DFT results

## beta-Ti3Au (space group Pm-3n)
r2SCAN meta-GGA results
volume: 16.4 Å³ per atom
observed: volume 16.54 Å³/atom (diffraction)

## rubidium orthoborate (Rb$_3$BO$_3$) (space group Cmcm, no. 63)
GGA-PBE results
volume: 22.4 Å³ per atom

## Pt$_2$MgRa (space group I4/mcm, no. 140)
r2SCAN meta-GGA results
volume: 24.8 Å³ per atom

## MoBe$_2$ZnN$_4$ (space group P$\bar{4}$2m, no. 111)
r2SCANh results
volume: 9.8 Å³ per atom

## Fe$_3$MnB (space group Cmcm, no. 63)
r2SCAN meta-GGA results
volume: 10.4 Å³ per atom

## Tl$_2$SiXeF$_6$ (space group I4/mmm, no. 139)
r2SCAN meta-GGA results
volume: 19.4 Å³ per atom

## In$_3$AuCu$_2$Hf$_3$ (space group I$\bar{4}$m2, no. 119)
r2SCAN meta-GGA results
volume: 20.4 Å³ per atom

## GdRb$_3$Br$_6$ (space group C2, no. 5)
r2SCAN+rVV10 results
volume: 43.1 Å³ per atom